| Crystal | Space group | expt. | Method | Remark | Theoretical bandgap [eV] |
|---|---|---|---|---|---|
| LiGaSi₂N₄ | Pc, No. 7 | - | HSE06 | - | 5.33 |
| KAuTe₂ | C2/m, No. 12 | - | HSEsol | - | 0.00 |
| Tl2TeBr6 | I4/m | Tl2TeBr6 (P4/mnc): optical gap 2.06 eV (optical) | HSE06 | - | 2.74 |
| NaLi₂AlF₆ | Pc, No. 7 | - | HSE06 | - | 10.50 |
| TlAlF₄ | Cmc2₁, No. 36 | - | r²SCAN | - | 4.29 |
| LuIr₂ | P6₃/mmc, No. 194 | LuIr2 (C15, Fd-3m): band gap 0 eV (a metal, no gap) | PBE | - | 0.00 |
| demicheleite-(Br) (BiSBr) | Pnma, No. 62 | band gap 1.88 eV (SbSI type) | an optimally tuned hybrid with spin-orbit coupling | - | 2.22 |
| BeSiO₃ | Pbcm, No. 57 | - | r²SCAN0 | - | 8.81 |
| SrPdPb | P6̄2m, No. 189 | - | r²SCAN | - | 0.00 |
| K₃HgCl₃ | Pm3̄m, No. 221 | - | GW (G₀W₀@HSE06) | - | 5.96 |
| Y₂Os₂Al₂B | I4/mmm, No. 139 | - | r²SCAN | - | 0.00 |
| NaSeCN | Pnma, No. 62 | - | PBE | - | 3.34 |
| double perovskite Cs₂AgInBr₆ | - | optical gap 2.36 eV (powder, diffuse reflectance) | an optimally tuned hybrid with spin-orbit coupling | - | 2.53 |
| Cu4Mg5S7 | P-3m1 | - | HSE06 | - | 2.68 |
| double perovskite Ca₂AlTaO₆ | - | - | HSE06 | - | 5.88 |
| CsSrTeCl | P4/nmm | - | DD-RSH-CAM with spin-orbit coupling | - | 3.47 |
| Sr₂CuAuAs₂ | Pmma, No. 51 | - | HSE06 | - | 0.18 |
| Ba(XeF₂)₅(AsF₆)₂ | Fmmm, No. 69 | - | HSE06 | - | 4.94 |
| FeSbO₂F₂ | C2/c, No. 15 | - | r²SCAN+U | - | 1.59 |
| Ba3CoFe2O9 | P63mc | - | r²SCAN | - | 0.48 |
| SrSm2Al2O7 | I4/mmm | - | r²SCAN | 4f levels left out | 4.06 |
| Hf₂SnO₆ | P2₁/c, No. 14 | - | r²SCANh | - | 4.76 |
| Gd2SeBr2 | R-3m | - | r²SCAN+rVV10 | - | 0.00 |
| LiBO2 | R-3m | LiBO2 (P21/c): optical gap 7.56 eV (vacuum-UV transmission cutoff) | HSE06 | - | 6.14 |